Computed values

crystal, space group, system, experiment, theory, remark, result
SrPd5, P6/mmm, -, -, r2SCAN-L, -, density of states within about 0.2 eV of the Fermi energy 0.947 states/eV per atom
CuNiSi4, R-3m, -, -, optPBE-vdW, -, mean atomic volume 14.6 Å³/atom
Ti₆In₂C, P4/mmm, -, -, r2SCAN, -, mean atomic volume 16.4 Å³/atom
In₂GaAlP₄, Pm, -1% strain applied along the [010] axis, -, PBEsol, without LO-TO splitting, highest optical phonon frequency at Γ 419 cm-1
MgCd2S3, P3m1, -1% biaxial strain in the (0001) plane, -, HISS, -, computed direct band gap 2.974 eV
CaN2Cl2, C2/m, "+2.4% biaxial strain in the (001) plane, other dimensions held", -, r2SCAN+rVV10, -, elastic strain energy 3.526 meV per atom; average in-plane stress (σxx + σyy)/2 (tensile > 0) 0.886 GPa
V₃Rh, Pm-3n, -, volume = 13.54 Å³/atom (diffraction), PBEsol, -, mean atomic volume 13.1 Å³/atom
HfTiTe₆, Pm, -, -, r2SCAN+D3(BJ), -, density of states within about 0.2 eV of the Fermi energy 0.273 states/eV per atom
ZnIn2GeN4, Pm, -, -, LDA, -, computed E_gap 0.00 eV
TaGeSi, I4mm, -, -, TPSS, -, ΔHf -0.35 eV/atom
MgP2, Pna21, -, -, PBEsol, -, orientationally averaged refractive index in the long-wavelength limit 2.801
InAlN2, R3m, +3% biaxial strain in the (10-10) plane, -, PBEsol, -, elastic strain energy 21.09 meV per atom; average in-plane stress (σxx + σyy)/2 (tensile > 0) 8.724 GPa